[r2SCAN] Sr2Pd4PtSn3 in P-4m2: unscreened free-carrier plasma energy ħω_p = 4.89 eV, smallest principal value of unscreened ħω_p = 3.57 eV, first (lowest) plasmon energy = 12.12 eV, plasmonic figure of merit −ε′/ε″ at 633 nm = 0.65, αs (opaque sample) = 35 %, T_vis of a 10 nm film = 40 %
[r2SCAN] orthorhombic ZnAgPS4 in Pna2_1: r2SCAN Eg w/o SOC = 2.64 eV; vs measured: band gap = 2.76 eV (powder, optical gap)
[r2SCAN] trigonal CaTlIO6 in P-31c: oxygen 2p occupation number per atom = 5.0, VBM-referenced center of mass of the occupied O 2p partial DOS = -2.20 eV
[r2SCAN] monoclinic GaSrBa in C2/m: Sr–Ga nearest-neighbor distance = 3.31 Å, Ba–Ga nearest-neighbor distance = 3.50 Å
[r2SCAN] rhombohedral Cu3Ni6Co2 in R-3m: magnetic moment per atom = 0.7 μB/atom
[r2SCAN] orthorhombic Pd2FeSe2 in Ibam: ħω_p = 1.96 eV, √⟨v_F²⟩ = 2.29 ×10⁵ m/s, bulk resistivity × electron mean free path = 31.9 ×10⁻¹⁶ Ω m², smallest intraband plasma frequency = 1.90 eV, highest plasma frequency ωp in any direction = 1.99 eV, figure of merit ρλ along the optimal transport axis = 31.8 ×10⁻¹⁶ Ω m²
[r²SCAN+U+rVV10] orthorhombic C3H7MnNO7 in P2_12_12_1: energy above the convex hull = 227 meV per atom, volumetric mass density = 1.90 g/cm³
[r2SCAN] orthorhombic RuNb3Ta2 in Cmmm: electronic density of states at the Fermi level N(EF) = 0.64 per eV per atom
[r²SCAN+U+rVV10] cubic CrTl2Cl6 in Fm-3m: E_f = -1.2 eV atom⁻¹
[r²SCAN+rVV10] monoclinic La6As3P2S in C2/m: modulus of rigidity (G) = 46.4 GPa, elastic modulus = 116 GPa, Poisson's ratio ν = 0.25, volumetric mass density = 5.67 g/cm³, bulk modulus of elasticity = 76.7 GPa, universal anisotropy factor AU = 0.86
[r²SCAN+rVV10] AgCd2GaSe4 in I-42m: basal-plane hole effective mass = 0.98 m_0, effective hole mass along the crystallographic c axis = 0.50 m_0
[r²SCAN+rVV10] monoclinic Sn2Ba2As2P in C2/m: real part of the relative permittivity at 633 nm = 12, ε″(633 nm) = 11
[r2SCAN] Y2AuSn3 in Fmmm: spectral width of the hyperbolic regime = 0.00 eV, mean imaginary part of the interband dielectric function from 800 to 2500 nm = 33
[r²SCAN + SOC] orthorhombic AgN2Br in Amm2: spin-orbit-induced spin splitting in the valence band = 3 meV, k-linear spin-splitting coefficient of the valence band = 0.13 eV Å, conduction-band spin splitting Δc = 0.00 meV
[r2SCAN] hexagonal RuYB in P-6m2: ħω_p = 3.80 eV, √⟨v_F²⟩ = 4.73 ×10⁵ m/s, bulk resistivity × electron mean free path = 17.9 ×10⁻¹⁶ Ω m², smallest intraband plasma frequency = 3.38 eV, highest plasma frequency ωp in any direction = 4.00 eV, figure of merit ρλ along the optimal transport axis = 16.6 ×10⁻¹⁶ Ω m²
[r2SCAN] Rb3YF6 in Fm-3m: E_f = -3.5 eV atom⁻¹
[r2SCAN] ZnGa3ON3 in P1: elastic stiffness constant C44 = 72.1 GPa, elastic stiffness constant C55 = 73.3 GPa, elastic stiffness constant C66 = 87.2 GPa, elastic stiffness constant C14 = -0.2 GPa, elastic stiffness constant C15 = -0.4 GPa, elastic stiffness constant C16 = -0.3 GPa
[r2SCAN] tetragonal Al3Zn4La2Ge in P-4m2: interband contribution to ε2 at 3 eV = 17, interband contribution to ε2 at 5 eV = 7.5
[r²SCAN+rVV10] tetragonal CdTl2GeSe4 in I-42m: electron effective mass = 0.56 m_0
[r2SCAN] orthorhombic GaCa2NaF8 in Cmmm: electron effective mass along the b axis = 0.57 m_0, electron effective mass me* along the c direction = 0.61 m_0, electron effective mass along a = 0.64 m_0
[r2SCAN] tetragonal Ag2Mg9Ba in I4_1/amd: reflectance trough wavelength = 500 nm, R at the reflectance dip = 71 %
[r2SCAN] orthorhombic RuMgSb in Pnma: unscreened free-carrier plasma energy ħω_p = 3.04 eV, smallest principal value of unscreened ħω_p = 2.32 eV, first (lowest) plasmon energy = 17.30 eV, αs (opaque sample) = 50 %, T_vis of a 10 nm film = 26 %, spectral width of the hyperbolic regime = 0.00 eV
[r2SCAN] hexagonal InZnHf in P6_3/mmc: calculated band gap in the presence of spin-orbit coupling = 0.00 eV
[r2SCAN] orthorhombic AuPd2La2 in Cmmm: electronic density of states at the Fermi level N(EF) = 0.68 per eV per atom